Computed values

- MnPtNi2 intermetallic (space group P4/mmm): SevenNet-l3i5 (machine-learned potential) V/N 12.7 Å^3/atom
- As4N6O (space group Pnnm): HSE06 V/N 15.9 Å^3/atom
- Mg2Co2Ga (space group Immm): GGA-PBEsol V/N 14.9 Å^3/atom
- MoNbS4 (molybdenum niobium sulfide) (space group Pmmn): HSE06+D3(BJ) V/N 17.4 Å^3/atom
- CsNbCl3 (space group P63/mmc): GGA-PBEsol (remark: doubtful: the cells may be in different spin or electronic states, so their differences needn't come from the stated change) V/N 26.4 Å^3/atom
- Ba2PtNi3 intermetallic (space group R-3m), uniaxial [0001] strain of -1%: r²SCAN V/N 18.7 Å^3/atom
- ditantalum boride (space group I4/mcm), +1.5% (001) biaxial strain: GGA-PBEsol V/N 13.6 Å^3/atom; vs observed: unstrained Ta2B (I4/mcm): volume 13.56 Å³/atom (diffraction)
- TiZr6Bi intermetallic (space group P3): r2SCAN+D3(BJ)-ATM V/N 22.3 Å^3/atom
- dimanganese boride (space group I4/mcm), pressurized to 6 GPa: GGA-PBEsol V/N 8.4 Å^3/atom; vs observed: Mn2B (I4/mcm) at ambient pressure: volume 9.29 Å³/atom (diffraction)
- silica (space group P6_322): HSE06 V/N 16.0 Å^3/atom; vs observed: SiO2 (P3221): volume 12.56 Å³/atom (diffraction)
- Rh2In2Sn intermetallic (space group P-3m1): PET-OMAD-S (machine-learned potential) V/N 18.9 Å^3/atom
- LiLuRhSb (space group F-43m): r2SCAN+rVV10 V/N 17.3 Å^3/atom
- TiMo intermetallic (space group C2/m): HSE06 V/N 15.8 Å^3/atom
- Sn3PbO8 (tin lead oxide) (space group Pm): r²SCAN V/N 12.1 Å^3/atom
- germanium tetrachloride (space group C2/c): r2SCAN+D3(BJ) V/N 28.5 Å^3/atom; vs observed: GeCl4 (P21/c): volume 29.76 Å³/atom (193 K, diffraction)
- Cd2HgBeTe4 (space group Cm): r²SCAN V/N 31.8 Å^3/atom
- TlHgF3 (thallium mercury fluoride) (space group Pm-3m): SevenNet-l3i5 (machine-learned potential) V/N 19.7 Å^3/atom
- MgGeP2 (space group I-42d), at 3 GPa: MS2 V/N 21.2 Å^3/atom
- MgCdZnSe3 (magnesium cadmium zinc selenide) (space group P6_3mc), pressurized to 3 GPa: GGA-PBEsol V/N 24.2 Å^3/atom
- Ba2Ta3O8 (barium tantalum oxide) (space group C2/m): GGA-PBEsol V/N 15.3 Å^3/atom
- NbRhAuZn intermetallic (space group I-4m2): BEEF-vdW V/N 16.1 Å^3/atom
- Mo2In2C (molybdenum indium carbide) (space group P6_3/mmc): BEEF-vdW V/N 17.1 Å^3/atom
- Ca3Sn2GeF18 (space group R32): PET-MAD-S 1.6 (machine-learned potential) V/N 14.6 Å^3/atom
- Zr6IrSb2 (zirconium iridium antimonide) (space group P-62m), +1.2% (0001) biaxial strain: GGA-PBEsol V/N 21.5 Å^3/atom